{"compound": "Li2RhAl", "space_group": "F-43m, #216", "method": "LDA", "remark": "without LO-TO splitting", "ω_max(Γ) [cm⁻¹]": 458}
{"compound": "calcium carbodiimide (CaCN2)", "space_group": "R-3m, #166", "method": "PET-OMAD-S (machine-learned potential)", "remark": "without LO-TO splitting", "ω_max(Γ) [cm⁻¹]": 2043, "lab value": "highest zone-centre phonon 2031 cm⁻¹ (powder, IR absorption)"}
{"compound": "1T-palladium ditelluride", "system": "+2.4% (0001) biaxial strain, out-of-plane dimension fixed", "method": "PBEsol", "remark": "without LO-TO splitting", "ω_max(Γ) [cm⁻¹]": 172}
{"compound": "nitratine (nitrate of soda)", "system": "under 7.5 GPa pressure", "method": "PBEsol", "remark": "without LO-TO splitting", "ω_max(Γ) [cm⁻¹]": 1465, "lab value": "NaNO3 (R-3c): highest zone-centre phonon 1384 cm⁻¹ (powder, film, micro-Raman)"}
{"compound": "InBNAs", "space_group": "R3m, #160", "system": "same cell size and shape as InBNP", "method": "PBEsol", "remark": "without LO-TO splitting", "ω_max(Γ) [cm⁻¹]": 1000}
{"compound": "D022 niobium trialuminide", "method": "r2SCAN", "remark": "without LO-TO splitting", "ω_max(Γ) [cm⁻¹]": 366}
{"compound": "rock-salt ZrC", "space_group": "Fm-3m", "system": "-1.5% biaxial strain in the (001) plane", "method": "LDA", "remark": "without LO-TO splitting", "ω_max(Γ) [cm⁻¹]": 496, "lab value": "unstrained ZrC (Fm-3m): zone-centre TO phonon 13 THz, or 434 cm⁻¹ (zone-centre optical mode, TO and LO not distinguished)"}
{"compound": "ZrSiC2", "space_group": "R3m, #160", "system": "under 5 GPa pressure", "method": "PBEsol", "remark": "without LO-TO splitting", "ω_max(Γ) [cm⁻¹]": 789}
{"compound": "Ge5Sn", "space_group": "I-4m2, #119", "method": "PET-OMAD-S (machine-learned potential)", "remark": "without LO-TO splitting", "ω_max(Γ) [cm⁻¹]": 267}
{"compound": "BaLi5", "space_group": "P6/mmm, #191", "method": "MACE-MPA-0 (machine-learned potential)", "remark": "without LO-TO splitting", "ω_max(Γ) [cm⁻¹]": 337}
{"compound": "InBPSb", "space_group": "R3m", "method": "r²SCAN+rVV10", "remark": "without LO-TO splitting", "ω_max(Γ) [cm⁻¹]": 685}
{"compound": "Li2CAs2", "space_group": "I4/mmm, #139", "method": "WC", "remark": "without LO-TO splitting", "ω_max(Γ) [cm⁻¹]": 1006}
{"compound": "NaNCO", "space_group": "R3m, #160", "method": "PBEsol", "remark": "without LO-TO splitting", "ω_max(Γ) [cm⁻¹]": 2268}
{"compound": "iron diarsenide (FeAs2)", "space_group": "Pnnm, #58", "system": "under 20 GPa pressure", "method": "PBEsol", "remark": "without LO-TO splitting", "ω_max(Γ) [cm⁻¹]": 407}
{"compound": "rock-salt titanium(IV) carbide", "system": "under 6 GPa pressure", "method": "GFN1-xTB (tight binding)", "remark": "without LO-TO splitting", "ω_max(Γ) [cm⁻¹]": 403}
{"compound": "TiRhAl2", "space_group": "P3m1, #156", "method": "r2SCAN", "remark": "without LO-TO splitting", "ω_max(Γ) [cm⁻¹]": 351}